Computed values

Task: estimate the HSE06@PBE result for cubic barium bromide (Fm-3m) (cell parameters taken from BaCl2).
Answer: theoretical direct gap E_g,dir 5.830 eV

Task: estimate the HSE06@PBE result for orthorhombic GeO2Zn (Pnma) (cell parameters taken from SnGeO2).
Answer: theoretical direct gap E_g,dir 2.458 eV

Task: estimate the GW (G₀W₀@PBE) result for tetragonal CO2Ti2 (I-4m2) (under 12 GPa).
Answer: theoretical direct gap E_g,dir 1.276 eV

Q: What does HSE06 give for triclinic ordered ZrBr1.5Cl2.5 (P1) ((001) plane strained biaxially by +1%)?
A: The theoretical direct gap E_g,dir is 4.245 eV.

Task: estimate the PBE result for rhombohedral AlGaLaO6Y (R3) ((0001) plane strained biaxially by +3%).
Answer: theoretical direct gap E_g,dir 3.758 eV

Task: estimate the HSE06@PBE result for monoclinic lithium metaborate.
Answer: theoretical direct gap E_g,dir 7.558 eV
In the lab, it shows an optical gap of 7.56 eV (vacuum-UV transmission cutoff).

Q: What does GW (G₀W₀@PBEsol) give for rhombohedral InScO3 (indium scandium oxide) (R3m)?
A: The theoretical direct gap E_g,dir is 3.502 eV.

Q: What does HSE06@PBE give for theta-alumina (C2/m) ((001) plane strained biaxially by +3%)?
A: The theoretical direct gap E_g,dir is 6.183 eV.
Measurements on unstrained Al2O3 (sapphire, R-3c) find a band gap of 9.0 eV.